Computed values

HSE06 predicts that IrO₂ in P4₂/mnm, No. 136 has an energy of formation of -0.77 eV/atom. Experimentally, IrO2 (P42/mnm) has a formation enthalpy of -240.2 kJ/mol.
PBE predicts that alpha-GeS has a volume of 22.0 Å³/atom. Experiment gives it a volume of 20.54 Å³/atom (diffraction).
vdW-DF2 gives rocksalt AgF (remark: without LO-TO splitting) a top optical phonon of 158 cm-1. Experiment gives AgF (Fm-3m) a zone-centre TO phonon of 5.1 THz (NaCl structure).
r2SCAN-L gives carlinite (STl₂) an energy of formation of -0.46 eV/atom. In experiments on STl2 (R-3), the formation enthalpy is -22.7 kcal/mol (298 K).
PBE0 predicts that gadolinium orthoferrite (FeGdO₃) has a highest phonon at Γ with LO-TO splitting of 667 cm⁻¹.
BLYP gives S₄Sc₂Zn thiospinel a lattice constant a of 10.703 Å. Measurements on S4Sc2Zn (Fd-3m) find a = 10.481 Å (cubic spinel, powder X-ray diffraction).
r2SCAN-L predicts that α-Zn3P2 in P42/nmc has a theoretical least direct gap of 0.58 eV. As measured, it has a band gap of 1.5 eV.
HSE06, corrected for spin-orbit coupling predicts that Bi12GeO20 in I23 has a theoretical least direct gap of 3.57 eV.
MS2 predicts that O₄VYb in I4₁/amd, No. 141 has a net moment of 0.17 μB/atom.
r2SCANh gives chalcopyrite GeMnP₂ (remark: in its own antiferromagnetic order) a net moment of 0.00 μB/atom.
LDA gives RbCoF3 in Pm-3m an energy of formation of -2.30 eV/atom.
r2SCAN+D4 gives altaite (PbTe) a static permittivity of 432.0. As measured, it has a static permittivity of 412 (rock salt, 300 K).
r2SCAN predicts that scheelite-type INaO₄ (geometry optimized at the r²SCAN+rVV10 level) has an electronic permittivity of 3.07.
PET-MAD (a learned potential that was trained on r2SCAN), at its own relaxed structure and not DFT's gives tetragonal TlSe in I4/mcm an energy of formation of -0.40 eV/atom. Experimentally, it has a formation enthalpy of -14.65 kcal/mol (298 K).
PBEsol gives GdPt₂ in Fd3̄m, No. 227 a spin moment of Gd of 6.93 μB.
r2SCANh gives half-Heusler BiGdPd an elastic constant C33 of 142 GPa, an elastic constant C44 of 43.2 GPa and an elastic constant C66 of 43.2 GPa.
vdW-DF2 gives otavite (CCdO₃) an isotropic shear modulus of 32.0 GPa, an isotropic Young's modulus of 85.6 GPa, an isotropic Poisson's ratio of 0.337, an elastic constant C11 of 162 GPa, an elastic constant C12 of 80.1 GPa and an elastic constant C13 of 64.9 GPa.
r2SCAN predicts that rocksalt LaN has a longitudinal speed of sound of 5.78 km/s, a transverse speed of sound of 3.25 km/s and a Debye temperature of 406 K. Experiment gives LaN (Fm-3m) a Debye temperature of 300 K (B1, calorimetric, computed per mole of metal atoms, not per mole of all atoms, low-temperature specific heat).
r2SCAN+U+rVV10 predicts that Br₂Mn in P3̄m1, No. 164 has a volume of 26.9 Å³/atom.
r2SCAN+D3 predicts that pyrite-type MnTe₂ (remark: D3 may have made this false; in its own antiferromagnetic order) has a net moment of 0.00 μB/atom.
optB88-vdW predicts that cubic NTa has a lattice constant a of 4.419 Å. In the lab, it shows a = 4.336 Å (δ, NaCl type, 298 K).
r2SCAN+rVV10, corrected for spin-orbit coupling gives A15 AuNb₃ an energy of formation of -0.17 eV/atom.
vdW-DF2 predicts that zincblende GaP has a longitudinal speed of sound of 5.73 km/s, a transverse speed of sound of 3.51 km/s and a Debye temperature of 407 K. As measured, GaP (F-43m) has a longitudinal speed of sound of 6.3 km/s, a transverse speed of sound of 3.75 km/s and a Debye temperature of 445 K (zincblende).
vdW-DF2 gives EuGeLi₂S₄ in I4̄2m, No. 121 an energy of formation of -1.38 eV/atom.
revPBE+D3 gives TlHgCl3 in Pnma (remark: D3 may have made this false) a volume of 30.8 Å³/atom.
optB86b-vdW gives B₁₁Li₆O₂₂Rb₅ in C2, No. 5 a lattice constant a of 11.629 Å, a lattice constant b of 7.137 Å, a lattice constant c of 13.716 Å and a cell angle β of 106.46 degrees.
HSE06 gives CoO₆Sb₂ in P4₂/mnm, No. 136 an energy of formation of -1.48 eV/atom.
r2SCAN+D3 gives L12 IrMn₃ in Pm3̄m, No. 221 a lattice constant a of 3.798 Å. In experiments on it, a = 3.794 Å (γ', ordered Cu3Au type).
PBE predicts that Li₂O₃Si in Cmc2₁, No. 36 has an energy of formation of -2.53 eV/atom. In experiments on it, the formation enthalpy is -1648.1 kJ/mol, or -2.8469 eV/atom (298 K).
PBEsol gives F₁₂H₂₄N₆O₁₂S₃Sb₄ in P3, No. 143 a theoretical band gap of 4.10 eV.
PET-MAD (a learned potential that was trained on r2SCAN), at its own relaxed structure and not DFT's predicts that orthorhombic Ag2SO4 in Fddd has an energy of formation of -0.98 eV/atom. In experiments on it, the formation enthalpy is -715 kJ/mol (orthorhombic, 298 K).
HSE06 gives Pb2(VO)3(SeO3)5 in Pnma (on the r2SCAN+U structure) a theoretical band gap of 3.89 eV. In the lab, Pb2(VO)3(SeO3)5 (orthorhombic) shows a band gap of 3.14 eV.